With DFT-r2SCAN, we obtain for zinc-blende SiGe (remark: without LO-TO splitting) a maximum zone-center phonon frequency (no LO-TO splitting) of 416 cm⁻¹. In the lab, Si0.5Ge0.5 (diamond-type random alloy, Fd-3m) shows a highest zone-centre phonon of 490 cm⁻¹ (film, 300 K, Raman scattering). Calculations on CsHO [Cmc21] (+3% biaxial strain in the (001) plane, other dimensions held) with r2SCAN+D3(BJ) (remark: without LO-TO splitting) yield a maximum zone-center phonon frequency (no LO-TO splitting) of 3647 cm⁻¹. Calculations on Rh10SnPb [C2/m] (-2% uniaxial strain along [100]) with DFT-PBEsol (remark: without LO-TO splitting) yield a maximum zone-center phonon frequency (no LO-TO splitting) of 237 cm⁻¹. With DFT-r2SCAN, we obtain for MgYPdAu [F-43m] (remark: without LO-TO splitting) a maximum zone-center phonon frequency (no LO-TO splitting) of 221 cm⁻¹.